Nd3CoNi2Ga3 (space group P-6); PBE; formation energy per atom -0.48 eV/atom
Ni$_2$YSi$_2$ (space group I4/mmm, #139); r2SCAN; mass per unit volume 5.89 g/cm³; E$_{coh}$ 5.43 eV/atom; DOS at E$_F$ 0.58 per eV per atom
MoAg$_4$O$_4$ (space group F$\bar{4}$3m, #216); r2SCAN; mean atomic volume 19.6 Å³ per atom
WTl$_4$O$_5$ (space group P2$_1$, #4); r2SCAN; formation energy per atom -1.40 eV/atom
copper(I) sulfide (space group C2, #5), no spin; r2SCAN; formation energy per atom -0.17 eV/atom [measured: Cu2S (orthorhombic): formation enthalpy -79.5 kJ/mol (298 K)]
AsCl$_6$Br (space group P$\bar{1}$, #2); r2SCAN+rVV10; formation energy per atom -0.50 eV/atom
Ca2RuSi2 (space group C2/m); r2SCAN; net magnetic moment μ 0.00 Bohr magnetons per atom
Be$_2$CaN$_2$ (space group Fddd, #70); PBE; mean atomic volume 9.1 Å³ per atom [measured: Be2CaN2 (I4/mcm): volume 10.64 Å³/atom (diffraction)]
AlAuCs$_2$As$_2$ (space group Ibam, #72); HSE06; calculated bandgap 1.61 eV
Zr$_2$AgLiF$_{11}$ (space group C2/m, #12); r2SCAN; net magnetic moment μ 0.00 Bohr magnetons per atom
beta-ditantalum nitride; r2SCAN; mass per unit volume 15.67 g/cm³; ΔE vs. competing phases -111 meV per atom; E$_{coh}$ 7.94 eV/atom; DOS at E$_F$ 0.29 per eV per atom [measured: Ta2N (P63/mmc): cohesive energy 7.98 eV per atom (atomization enthalpy at 298 K, thermochemical cycle); Ta2N (hexagonal L'3, P63/mmc): density 15.86 g/cm³ (X-ray density)]
AgLi$_2$O$_2$ (space group C2/m, #12); r2SCAN; formation energy per atom -1.24 eV/atom